OFR2 gives alpha-tungsten carbide a V/N of 10.4 Å3/atom. Experiment gives WC (P-6m2) a volume of 10.38 Å³/atom (diffraction).
SevenNet-0 (machine-learned potential) gives ZrHfCa$_{2}$Ge$_{2}$O$_{10}$ [P-1] (remark: doubtful: the cells may differ in a second way, such as a distortion that only some of them made, so their differences needn't come from the stated change) a V/N of 13.6 Å3/atom.
SevenNet-l3i5 (machine-learned potential) predicts that WTa$_{4}$N$_{5}$ [P-6m2] has a V/N of 10.8 Å3/atom.
PBEsol gives SnSiGe2 [Pm] a V/N of 24.9 Å3/atom.
r2SCAN predicts that RhSbS [P2$_{1}$3] has a V/N of 18.6 Å3/atom.
PBEsol gives AlGa$_{4}$BN$_{6}$ [R3] (-2% [0001] uniaxial strain) a V/N of 10.0 Å3/atom.
PBEsol gives PtSi$_{3}$C$_{3}$Sn [Pm] a V/N of 13.6 Å3/atom.
PBEsol gives NaRbS [F-43m] a V/N of 31.3 Å3/atom. In the lab, NaRbS (P4/nmm) shows a volume of 27.78 Å³/atom (diffraction).
PET-MAD-S 1.6 (machine-learned potential) predicts that ZnMo [P2$_{1}$/m] has a V/N of 14.7 Å3/atom.
PBEsol predicts that InHg$_{2}$AgTe$_{4}$ [I-42m] has a V/N of 33.8 Å3/atom.
vdW-DF2 gives SnAl$_{2}$Se [I-42d] a V/N of 30.5 Å3/atom.
r2SCAN+D4 gives AgAlS2 [R-3m] a V/N of 19.4 Å3/atom. As measured, AgAlS2 (P3m1) has a volume of 18.14 Å³/atom (diffraction).
SevenNet-0 (machine-learned potential) predicts that Rb$_{2}$SO$_{2}$F$_{4}$ [I4/mmm] has a V/N of 18.3 Å3/atom.
r2SCAN gives MgLaGa2 [P4/mmm] a V/N of 23.3 Å3/atom.
r2SCAN+rVV10 predicts that InIrRuHf [F-43m] has a V/N of 16.5 Å3/atom.
PBEsol predicts that Al$_{2}$InN$_{3}$ [P-3m1] (12 GPa) has a V/N of 9.2 Å3/atom.